Simulation summary

According to HSE06+D4, an ordered GaAs0.5Sb0.5(11-20) slab (space group No. 156) (6.3 Å film) has an electron affinity (EA) of 4.34 eV.
At the DFT (PBE) level, a neutral interstitial nitrogen atom (N(i)) in PtTe (space group No. 166) (28-atom cell) shows a max. displacement of host atoms of 0.233 angstrom.
According to DFT (PBEsol), a Sn8AuPt(100) slab (space group No. 21) (12.9 Å film) (remark: doubtful: the cells may differ in a second way, such as a distortion that only some of them made, so their differences needn't come from the stated change) has a work function of 4.22 eV.
According to PBE+D3(BJ), a sheet of NbWS4 (space group Cm) (2 layers) has a work function of 5.92 eV.
According to DFT (PBEsol), Mg5Pb (space group P-62m) has an a-axis lattice constant of 5.608 angstrom and a cell parameter along the c axis of 5.158 angstrom.
At the PBE+D3(BJ) level, As2Se2S (space group No. 12) shows an average nearest-neighbor distance around Se (CN = 3) of 2.632 angstrom and an average nearest-neighbor distance around S (CN = 3) of 2.512 angstrom.
At the r2SCAN+rVV10 level, a nanosheet of BP (space group No. 42) (5 layers) shows an electron affinity (EA) of 4.57 eV.
According to r2SCAN meta-GGA, a SiGe2N4(010) slab (space group No. 11) (6.0 Å film) has an average nearest-neighbour interatomic distance of 1.719 angstrom, a distance between the top and bottom atomic planes of the slab of 5.048 angstrom and a shortest interatomic distance of 1.616 angstrom.
At the HSE06 hybrid DFT level, mercury incorporated on the aluminum sublattice (Hg(Al)) in zinc-blende AlAs (1 in 27) (remark: doubtful) shows a net μ_spin per cell of 1 Bohr magnetons.
At the DFT (PBE) level, WSnO5 (space group No. 26) shows a V/N of 18.1 Å³ per atom.
According to GLLB-SC, the (110) surface of pyrite-type ZnSe2 (space group Pa-3) (8.8 Å film) has a calculated E_g^dir of 1.846 eV.
According to HSE06@PBE, a nanosheet of ordered GaTe0.5Se0.5 (space group No. 160) (2 layers) has a calculated band gap E_g of 1.60 eV. Measurements on GaTe0.5Se0.5 (alloy, monoclinic, C2/m) find a band gap of 1.8 eV (nanostructure, photoluminescence).
At the DFT (PBEsol) level, Sb substituting for Te (site 2 of 3) in Pb6SeTe5 (space group P-1) (1 in 10) (remark: doubtful: it includes the strain energy of another functional's geometry) shows a ΔE_sub of 1.24 eV.
At the PBE+D3(BJ) level, a nanosheet of MoSeS (space group No. 12) (1 layer) shows an electron affinity (EA) of 3.89 eV.
According to WC, PbCdNa2 (space group No. 216) has a ΔH_f of -0.17 eV/atom.
At the DFT-LDA level, europium incorporated on the potassium sublattice (Eu(K)) in ScKO2 (space group No. 166) (1 in 7) (remark: doubtful) shows a net μ_spin per cell of 7.334 Bohr magnetons and a largest local magnetic moment (spin contribution) of 6.625 Bohr magnetons.
At the SCAN level, V2Zr (space group No. 141) (under -1.2% of biaxial strain in the (001) plane) shows a mean density of states in a window of roughly ±0.4 eV centred on E_F of 1.787 states/eV per atom.
According to PW91, PbSnSe2 (space group P1) has a calculated energy gap between occupied and unoccupied states of 0.096 eV.
At the DFT (PBE) level, indium incorporated on the titanium sublattice (In(Ti)) in rutile (TiO2) (25% In) (remark: doubtful: the moment doesn't fit the electron count, so bands are partly filled on this k-mesh) shows a net μ_spin per cell of 0.846 Bohr magnetons and a largest local magnetic moment (spin contribution) of 0.132 Bohr magnetons.
At the r2SCAN+rVV10 level, CrV3 (space group No. 225) shows a mean density of states in a window of roughly ±0.4 eV centred on E_F of 1.355 states/eV per atom.
According to DFT (PBEsol), Ti5Ta3Si8 (space group No. 25) has a mean density of states in a window of roughly ±0.4 eV centred on E_F of 0.592 states/eV per atom.
At the DFT (PBE) level, InSb-I shows a V/N of 36.6 Å³ per atom. When it is measured, the volume is 33.85 Å³/atom (diffraction).
According to PBEsol+D3(BJ), a nanosheet of ordered InSe0.75S0.25 (space group No. 6) (1 layer) (remark: doubtful) has a VBM depth below vacuum of 6.03 eV.
At the DFT (PBE) level, a Ta3CN2(010) slab (space group No. 44) (9.0 Å film) (remark: doubtful: it includes the strain energy of another functional's geometry) shows a surface energy σ of 3.52 J/m2.
According to PBEsol+D3(BJ), sulfur incorporated on the phosphorus sublattice (S(P)) (site 2 of 4) in Al3P2As (space group No. 8) (12.5% S) (remark: doubtful) has a net μ_spin per cell of 0.113 Bohr magnetons and a largest local magnetic moment (spin contribution) of 0.004 Bohr magnetons.
At the DFT (PBE) level, a SnMgS2(110) slab (space group No. 123) (5.6 Å film) shows a surface energy σ of 0.14 J/m2.
According to DFT (PBE), a CrSr3N3(0001) slab (space group No. 176) (10.5 Å film) (remark: doubtful) has a surface energy σ of 0.61 J/m2.
According to r2SCAN+D4, a nanosheet of BiSb3Te6 (space group No. 8) (2 layers) has a calculated E_g^dir of 0.570 eV. As measured, bulk BiSb3Te6 (alloy, R-3m) has a band gap of 0.17 eV (FTIR absorption edge).
At the rev-vdW-DF2 level, a nanosheet of 1T-TaS2 (space group No. 164) (4 layers) shows a mean density of states in a window of roughly ±0.2 eV centred on E_F of 0.505 states/eV per atom.
At the DFT (PBE) level, a PdCoFe2(110) slab (space group No. 123) (5.7 Å film) shows a mean density of states in a window of roughly ±0.2 eV centred on E_F of 0.641 states/eV per atom and a largest local magnetic moment (spin contribution) of 3.086 Bohr magnetons.
At the SevenNet-0 (machine-learned potential) level, an AlGaIn2N4(11-20) slab (space group No. 156) (5.1 Å film) shows a surface energy σ of 1.26 J/m2.
According to DFT (PBEsol), a Ni2KSe2(100) slab (space group No. 139) (5.8 Å film) has an average nearest-neighbour interatomic distance of 2.473 angstrom, a distance between the top and bottom atomic planes of the slab of 4.366 angstrom and a shortest interatomic distance of 2.215 angstrom.